Calculated properties

According to HSE06, Cs2PtBr6 (P-3m1) has a calculated band gap of 2.45 eV. Measurements on Cs2PtBr6 (Fm-3m) find an optical gap of 1.88 eV (powder). According to r²SCAN, Ba2TaMoO6 (barium tantalum molybdenum oxide) (R-3m) has a volume of 13.8 Å³ per atom. According to r²SCAN, MgMn2P2 (magnesium manganese phosphide) (I4/mmm) has a volume of 13.5 Å³ per atom. At the r²SCAN level, TiFeGe (titanium iron germanide) (P-62m) (spin-paired calculation) shows a bulk modulus of 190 GPa.